Computed values

Compound, Symmetry, Case, Theory, Calculated band gap [eV], experiment
rhombohedral ordered GaTe₀.₅Se₀.₅, No. 160, -1.2% biaxial strain in the (0001) plane, HSE06@PBE, 1.25, "GaTe0.5Se0.5 (alloy, monoclinic, C2/m): band gap = 1.8 eV (nanostructure, photoluminescence)"
GaSc4N5, R3m, -, optB86b-vdW, 2.36, -
orthorhombic Ta₂O₅ (tantala), No. 55, -, DFT (LDA), 2.72, Ta2O5 (phase not stated): band gap = 4.0 eV (n-type)
tetragonal CoNiCuAl, No. 119, -, PW91, 0.00, -
Na2AuP, Cmcm, -0.5% uniaxial strain along [001], GW (G₀W₀@PBE), 0.55, -
MnI2, -, "sheet, on the lattice of MgI2", DFT-PBE, 1.45, -
trigonal ordered K₁.₅Li₀.₅CrO₄, No. 164, -, DFT (LDA), 2.90, -
trigonal BeZnS₂, No. 156, "+3% biaxial strain in the (0001) plane, other dimensions held", GW (G₀W₀@PBE), 4.25, -